Computed values

| Compound | Space group | Case | Theory | Result | experiment |
|---|---|---|---|---|---|
| MoSe₄W | Pmma | +2% biaxial strain in the (100) plane | PBE+D3(BJ) | unit-cell parameter a 12.64 Å; lattice parameter b 3.343 Å; lattice parameter c 5.791 Å; volumetric mass density 8.084 g/cm^3; average nearest-neighbor distance ⟨d_NN⟩ 2.541 Å; d_min(W–first shell) 2.539 Å | - |
| NiTi | P21/m | - | DFT (PBEsol) | unit-cell parameter a 2.872 Å; lattice parameter b 3.974 Å; lattice parameter c 4.853 Å; volumetric mass density 6.679 g/cm^3; average nearest-neighbor distance ⟨d_NN⟩ 2.509 Å; lattice angle β of the conventional cell 106.9 ° | a = 2.885, b = 4.12, c = 4.622 Å (powder, X-ray diffraction, on the paper's own axes), density = 6.45 g/cm³ (martensite, typical value for wire) |
| MoNbO₈Ti₂ | C2/m | -3% biaxial strain in the (010) plane | DFT (PBEsol) | unit-cell parameter a 9.159 Å; lattice parameter b 6.050 Å; lattice parameter c 4.581 Å; volumetric mass density 5.399 g/cm^3; average nearest-neighbor distance ⟨d_NN⟩ 1.951 Å; d_min(O–first shell) 1.947 Å | - |
| Ag₂BrCl₂Li | P3m1 | -1.5% biaxial strain in the (0001) plane | DFT (PBEsol) | unit-cell parameter a 3.789 Å; lattice parameter c 9.588 Å; volumetric mass density 5.203 g/cm^3; average nearest-neighbor distance ⟨d_NN⟩ 2.667 Å; d_min(Cl–first shell) 2.570 Å; maximum first-shell bond length around chlorine 2.738 Å | - |
| Sc2CrAsP | Pnma | - | DFT (PBE) | unit-cell parameter a 6.807 Å; lattice parameter b 3.714 Å; lattice parameter c 13.97 Å | - |
| Ga2SbCl | R-3m | - | DFT (PBEsol) | unit-cell parameter a 4.137 Å; lattice parameter c 19.30 Å; volumetric mass density 5.166 g/cm^3; average nearest-neighbor distance ⟨d_NN⟩ 2.831 Å | - |
| tetragonal Ta | P4₂/mnm | -1% biaxial strain in the (001) plane | DFT (PBE) | unit-cell parameter a 10.14 Å; lattice parameter c 5.392 Å; volumetric mass density 16.25 g/cm^3; average nearest-neighbor distance ⟨d_NN⟩ 2.727 Å; d_min(Ta–first shell) 2.686 Å; maximum first-shell bond length around tantalum 3.357 Å | unstrained Ta (tetragonal beta-uranium type, P42/mnm): a = 10.194, c = 5.313 Å (X-ray diffraction); unstrained Ta (β, P42/mnm): density = 16.326 g/cm³ |
| C₂MoSi | P3m1 | - | DFT (PBE) | unit-cell parameter a 3.126 Å; lattice parameter c 11.05 Å; volumetric mass density 5.260 g/cm^3; average nearest-neighbor distance ⟨d_NN⟩ 1.941 Å | - |
| GeN₄Si₂ | P2₁/m | - | DFT (PBE) | unit-cell parameter a 7.793 Å; lattice parameter b 2.985 Å; lattice parameter c 7.824 Å; volumetric mass density 3.881 g/cm^3; average nearest-neighbor distance ⟨d_NN⟩ 1.758 Å; lattice angle β of the conventional cell 119.7 ° | - |
| GaP | R3̄m | - | DFT-LDA | unit-cell parameter a 3.798 Å; lattice parameter c 18.91 Å; volumetric mass density 4.246 g/cm^3; average nearest-neighbor distance ⟨d_NN⟩ 2.273 Å; d_min(Ga–first shell) 2.349 Å; maximum first-shell bond length around gallium 2.420 Å | GaP (F-43m): density = 4.13 g/cm³ (theoretical density) |
| CoNiPd₂ | P4/mmm | +1.5% biaxial strain in the (110) plane | DFT (PBE) | unit-cell parameter a 3.829 Å; lattice parameter c 3.690 Å; volumetric mass density 10.15 g/cm^3; average nearest-neighbor distance ⟨d_NN⟩ 2.659 Å; d_min(Co–first shell) 2.659 Å; maximum first-shell bond length around cobalt 2.743 Å | - |
| GeLi₄O₁₀SiTi₂ | P4̄m2 | - | DFT (PBEsol) | unit-cell parameter a 6.517 Å; lattice parameter c 4.409 Å; volumetric mass density 3.406 g/cm^3; average nearest-neighbor distance ⟨d_NN⟩ 1.776 Å | - |
| N₈Nb₃Ti₄Zr | R3m | - | DFT-LDA | unit-cell parameter a 3.024 Å; lattice parameter c 59.74 Å; volumetric mass density 7.091 g/cm^3; average nearest-neighbor distance ⟨d_NN⟩ 2.123 Å; d_min(N–first shell) 2.083 Å; maximum first-shell bond length around nitrogen 2.225 Å | - |
| Hg₂Se₂SnTe | P3m1 | at 1.5 GPa | DFT (PBE) | unit-cell parameter a 4.206 Å; lattice parameter c 10.22 Å; volumetric mass density 8.540 g/cm^3; average nearest-neighbor distance ⟨d_NN⟩ 2.928 Å; average distance from the Hg site to its 6 nearest neighbors 2.957 Å | - |
| C₂SiTi₃ | P6₃/mmc | +3% biaxial strain in the (0001) plane | DFT (PBE) | unit-cell parameter a 3.165 Å; lattice parameter c 17.45 Å; volumetric mass density 4.294 g/cm^3; average nearest-neighbor distance ⟨d_NN⟩ 2.238 Å; d_min(Ti–first shell) 2.121 Å; maximum first-shell bond length around titanium 2.225 Å | unstrained C2SiTi3 (312 MAX phase, hexagonal, P63/mmc): a = 3.067, c = 17.672 Å (300 K, powder XRD); unstrained C2SiTi3 (P63/mmc): density = 4.52 g/cm³ (theoretical (X-ray) density) |
| D019 MoRh3 | P63/mmc | - | DFT (PBE) | unit-cell parameter a 5.498 Å; lattice parameter c 4.367 Å; volumetric mass density 11.76 g/cm^3; average nearest-neighbor distance ⟨d_NN⟩ 2.698 Å | a = 5.456, c = 4.35 Å |
| NbO₂ | I4₁/a | -0.8% uniaxial strain along [001] | DFT (r2SCAN) | unit-cell parameter a 9.712 Å; lattice parameter c 5.944 Å; volumetric mass density 5.919 g/cm^3; average nearest-neighbor distance ⟨d_NN⟩ 1.953 Å; d_min(O–first shell) 1.926 Å; maximum first-shell bond length around oxygen 2.172 Å | unstrained NbO2 (tetragonal, I41/a): density = 5.9 g/cm³ (theoretical density) |
| N₂Nb₃ | R3̄m | +2% biaxial strain in the (0001) plane | DFT (PBE) | unit-cell parameter a 3.177 Å; lattice parameter c 22.05 Å; volumetric mass density 7.929 g/cm^3; average nearest-neighbor distance ⟨d_NN⟩ 2.189 Å; d_min(Nb–first shell) 2.177 Å; maximum first-shell bond length around niobium 2.235 Å | - |
| wurtzite MgTe | P63mc | +1% biaxial strain in the (0001) plane | DFT (PBE) | unit-cell parameter a 4.653 Å; lattice parameter c 7.437 Å; volumetric mass density 3.618 g/cm^3; average nearest-neighbor distance ⟨d_NN⟩ 2.825 Å; d_min(Mg–first shell) 2.825 Å; maximum first-shell bond length around magnesium 2.831 Å | unstrained MgTe (wurtzite, P63mc): a = 4.54, c = 7.39 Å (298 K), density = 3.85 g/cm³ |
| AlGaInSb₃ | P3m1 | - | DFT (PBE) | unit-cell parameter a 4.499 Å; lattice parameter c 11.03 Å; volumetric mass density 4.953 g/cm^3; average nearest-neighbor distance ⟨d_NN⟩ 2.722 Å | - |
| AuPt | R3̄m | - | DFT (PBEsol) | unit-cell parameter a 2.808 Å; lattice parameter c 14.01 Å; volumetric mass density 20.42 g/cm^3; average nearest-neighbor distance ⟨d_NN⟩ 2.808 Å; smallest separation between any gold atom and another atom 2.808 Å | - |
| Hf₃NbS₈ | P2/m | -1.5% uniaxial strain along [010] | r2SCAN+D3(BJ) | unit-cell parameter a 6.187 Å; lattice parameter b 3.496 Å; lattice parameter c 11.75 Å; volumetric mass density 5.781 g/cm^3; average nearest-neighbor distance ⟨d_NN⟩ 2.505 Å; d_min(Hf–first shell) 2.511 Å | - |
| K₃Nb₂O₉Ta | Cm | - | DFT (PBEsol) | unit-cell parameter a 5.649 Å; lattice parameter b 16.93 Å; lattice parameter c 4.006 Å; volumetric mass density 5.443 g/cm^3; average nearest-neighbor distance ⟨d_NN⟩ 2.090 Å; lattice angle β of the conventional cell 90.08 ° | - |
| In₆LaMn₂Ni | Pmmn | - | DFT (PBE) | unit-cell parameter a 4.479 Å; lattice parameter b 7.714 Å; lattice parameter c 12.51 Å | - |